[r2SCAN] HfCu3S4 (P-43m): near-Fermi-level density of states (DOS, window half-width ≈ 0.2 eV) = 1.026 states/eV per atom
[HSE06] rock salt LaO, -1.5% biaxial strain in the (001) plane: near-Fermi-level density of states (DOS, window half-width ≈ 0.2 eV) = 0.396 states/eV per atom, Fermi-surface average of v_F = 9.039 10⁵ m/s
[OFR2] Sc2ZrGa (Pmm2): near-Fermi-level density of states (DOS, window half-width ≈ 0.2 eV) = 0.893 states/eV per atom, Fermi-surface average of v_F = 2.492 10⁵ m/s
[r2SCAN+D3(BJ)] Hf2NbTe2 (I4/mmm): near-Fermi-level density of states (DOS, window half-width ≈ 0.2 eV) = 0.444 states/eV per atom
[HISS] ScNiAl2 (Cmcm): near-Fermi-level density of states (DOS, window half-width ≈ 0.2 eV) = 0.309 states/eV per atom
[PBEsol] Ca2PdCuP2 (P-6m2): near-Fermi-level density of states (DOS, window half-width ≈ 0.2 eV) = 0.230 states/eV per atom, Hill-averaged shear modulus G_H = 40.80 GPa, aggregate Young's modulus Y (VRH) = 105.5 GPa, elastic stiffness coefficient c11 = 178.9 GPa, elastic stiffness coefficient c12 = 102.5 GPa, elastic stiffness coefficient c13 = 37.79 GPa
[HSE06] BaMgPd2In2 (P-3m1): near-Fermi-level density of states (DOS, window half-width ≈ 0.2 eV) = 0.453 states/eV per atom
[PBEsol] NbRh2Al3 (P4/mmm): near-Fermi-level density of states (DOS, window half-width ≈ 0.2 eV) = 0.389 states/eV per atom, Hill-averaged shear modulus G_H = 95.56 GPa, aggregate Young's modulus Y (VRH) = 244.8 GPa, elastic stiffness coefficient c11 = 314.0 GPa, elastic stiffness coefficient c12 = 120.7 GPa, elastic stiffness coefficient c13 = 138.4 GPa
[LDA] Sc3Cu2Al (P4/mmm), on the lattice of Ti3Cu2Al: near-Fermi-level density of states (DOS, window half-width ≈ 0.2 eV) = 0.911 states/eV per atom
[LDA] Ti4WCu3 (P4/mmm), on the lattice of Ti4WZn3 (remark: doubtful: the smearing may have much effect on the result): near-Fermi-level density of states (DOS, window half-width ≈ 0.2 eV) = 1.321 states/eV per atom, spin polarization near the Fermi level = -0.11 %, maximum atom-resolved spin moment = 0.312 Bohr magnetons
[SCAN+rVV10] TiIrSi (P-62m): near-Fermi-level density of states (DOS, window half-width ≈ 0.2 eV) = 0.560 states/eV per atom
[r2SCAN+rVV10] ZnNi4AlP (P4/mmm): near-Fermi-level density of states (DOS, window half-width ≈ 0.2 eV) = 0.630 states/eV per atom
[HSE06] Mg2LiNi (P4/mmm), on the lattice of Mg2PdNi: near-Fermi-level density of states (DOS, window half-width ≈ 0.2 eV) = 0.375 states/eV per atom, spin polarization near the Fermi level = -4.04 %, maximum atom-resolved spin moment = 0.104 Bohr magnetons
[r2SCAN] Zn3Mg (P63/mmc): near-Fermi-level density of states (DOS, window half-width ≈ 0.2 eV) = 0.220 states/eV per atom
[TASK] NiSe2 (P-3m1): near-Fermi-level density of states (DOS, window half-width ≈ 0.2 eV) = 0.419 states/eV per atom, Fermi-surface average of v_F = 5.084 10⁵ m/s
[r2SCAN+SOC] V5In (Cmmm): near-Fermi-level density of states (DOS, window half-width ≈ 0.2 eV) = 0.747 states/eV per atom
[r2SCAN+SOC] ThSi2-type YSi2: near-Fermi-level density of states (DOS, window half-width ≈ 0.2 eV) = 0.402 states/eV per atom
[optB86b-vdW] MoRu7 (P-6m2): near-Fermi-level density of states (DOS, window half-width ≈ 0.2 eV) = 0.889 states/eV per atom
[LDA] L10 VPt, -2% biaxial strain in the (001) plane: near-Fermi-level density of states (DOS, window half-width ≈ 0.2 eV) = 0.688 states/eV per atom, Fermi-surface average of v_F = 4.817 10⁵ m/s
[optB86b-vdW] fluorite-type NiSi2: near-Fermi-level density of states (DOS, window half-width ≈ 0.2 eV) = 0.301 states/eV per atom, Fermi-surface average of v_F = 6.887 10⁵ m/s, direction-averaged ω_p = 5.651 eV, product of resistivity and electron mean free path, averaged over directions = 12.53 10⁻¹⁶ Ω m²; vs observed: plasma energy 4.6 eV (Drude fit to optical constants)
[MS2] LaCuO3 (R-3c): near-Fermi-level density of states (DOS, window half-width ≈ 0.2 eV) = 0.258 states/eV per atom
[PBEsol] Ba2SrTl2AsP3 (Cm): near-Fermi-level density of states (DOS, window half-width ≈ 0.2 eV) = 0.146 states/eV per atom
[OFR2] Ba2Ag (R-3m): near-Fermi-level density of states (DOS, window half-width ≈ 0.2 eV) = 1.074 states/eV per atom, Fermi-surface average of v_F = 3.390 10⁵ m/s
[r2SCAN] Ba2P (I4/mmm): near-Fermi-level density of states (DOS, window half-width ≈ 0.2 eV) = 0.550 states/eV per atom, Hill-averaged shear modulus G_H = 16.61 GPa, aggregate Young's modulus Y (VRH) = 41.79 GPa, elastic stiffness coefficient c11 = 49.72 GPa, elastic stiffness coefficient c12 = 7.61 GPa, elastic stiffness coefficient c13 = 19.35 GPa